Computed values

| Formula | Space group | System | Method | Result | experiment |
|---|---|---|---|---|---|
| Nb4AgSnC2 | P-6m2 | - | r2SCAN | length of lattice vector a 3.198 Å; lattice parameter c 14.04 Å; volumetric mass density 8.310 g/cm3; average nearest-neighbor distance ⟨d_NN⟩ 2.379 Å; minimum distance between any two atoms 2.166 Å | - |
| La2Y2Lu2O9 | P-3m1 | - | HSE06 | length of lattice vector a 3.720 Å; lattice parameter c 17.75 Å | - |
| Sr2Sb2O4BrCl | Pm | - | HSE06 | length of lattice vector a 7.072 Å; lattice parameter b 4.170 Å; lattice parameter c 7.729 Å; volumetric mass density 4.485 g/cm3; average nearest-neighbor distance ⟨d_NN⟩ 2.290 Å; conventional unit-cell parameter β 103.7 degrees | - |
| MoCrC2 | P-3m1 | Mn-on-Cr substitution (site 1 of 2), 1 out of 8 | r2SCAN | length of lattice vector a 5.660 Å; lattice parameter c 5.444 Å; ⟨d_NN⟩ (dopant site, 6-fold coordination) 2.081 Å; atomic volume change ΔΩ/Ω_0 -0.301 % | - |
| Y2CI2 | P-3m1 | - | HSE06+D3 | length of lattice vector a 3.840 Å; lattice parameter c 10.64 Å; volumetric mass density 5.422 g/cm3; average nearest-neighbor distance ⟨d_NN⟩ 2.778 Å; mean spacing of neighbouring layers 10.64 Å | a = 3.922, c = 10.404 Å |
| CuPd6AuSn4 | P-3m1 | Mg-on-Au substitution, 1 out of 4 | r2SCAN | length of lattice vector a 4.558 Å; lattice parameter c 11.27 Å; ⟨d_NN⟩ (dopant site, 14-fold coordination) 2.957 Å; atomic volume change ΔΩ/Ω_0 0.165 % | - |
| Mg2SiO4 | P-3m1 | Ni-on-Mg substitution (site 2 of 2), 1 out of 12 | HSE06 | length of lattice vector a 5.944 Å; lattice parameter c 4.777 Å; ⟨d_NN⟩ (dopant site, 6-fold coordination) 2.079 Å; atomic volume change ΔΩ/Ω_0 -0.167 % | - |
| Co4GaAl3 | Pmmm | - | r2SCAN | length of lattice vector a 2.830 Å; lattice parameter b 3.994 Å; lattice parameter c 7.991 Å; volumetric mass density 7.104 g/cm3; average nearest-neighbor distance ⟨d_NN⟩ 2.443 Å; Ga–neighbour distance averaged over the 8 closest atoms 2.449 Å | - |